Task: estimate the DFT (PBEsol) result for body-centered cubic Mo.
Answer: unit cell dimension a 3.131 Å, mass density 10.38 g/cm³ and average nearest-neighbour interatomic distance 2.712 Å
Experimentally, it has a = 3.147 Å (body-centred cubic) and a density of 10.2 g/cm³ (bcc, 298 K).

Q: What does r2SCAN meta-GGA give for NaSb (space group #216)?
A: The mass density is 2.868 g/cm³, the average nearest-neighbour interatomic distance is 3.008 Å, the unit cell dimension a is 6.947 Å and the shortest interatomic distance involving Na is 3.008 Å.
When NaSb (monoclinic, P21/c) is measured, the density is 4.03 g/cm³ (calculated density).

Q: What does DFT (PBEsol) give for CoB (space group #62) (-3.6% strain along [100], no Poisson relaxation)?
A: The total energy per atom referenced to zero strain is 15.88 meV/atom and the stress along the uniaxial loading direction (positive for tension) is -18.65 GPa.

Task: estimate the DFT (PBEsol) result for Cu3N (space group Pm-3m) (-1.2% uniaxial strain along [001]).
Answer: volume per atom 13.5 Å³/atom
Experimentally, unstrained Cu3N (Pm-3m) has a volume of 13.87 Å³/atom (diffraction).